Simulation summary

formula  space group  theory  calculated band gap [eV]  observed
ordered ZnSe0.2S0.8  R3m  HSE06+D3  2.81  -
indium sesquiselenide  Cc  r²SCAN+rVV10  1.00  In2Se3 (α): band gap 1.2 eV
MoAl7Ag8F32  P-1  r²SCAN  1.33  -
Bi2Mg3O10H4  Cm  HSE  2.81  -
ordered Hf0.5Zr0.5NiGe  P-4m2  HSE  0.77  -
Be8Zn2PoTe9  P1  r²SCAN+rVV10  2.21  -
Rb13K4CuC18O18N18  P1  HSE  5.34  -
Ni7ZnP2  I4/mmm  HSE  0.00  -
SrPbAl4O14B4  R-3  HSE  6.01  -
Re8Te8Se8AtCl31  P1  HSE06+D3  3.07  -
magnesium ditantalate  Pbcn  HSE  4.76  MgTa2O6 (P42/mnm): optical gap 4.28 eV (at an unstated temperature, from the absorption edge in transmission, on a single crystal)
Mo2WNb2O14  C2/c  r²SCAN+rVV10  2.43  -
Sn6TiGa16NiO40  P1  r²SCANh  2.60  -
Ba4As2Te  Cc  HSE  1.77  -
Hg3As4O12I2  C2/c  HSE  2.22  -
Zn6KS6Cl  Pmn21  HSE  3.39  -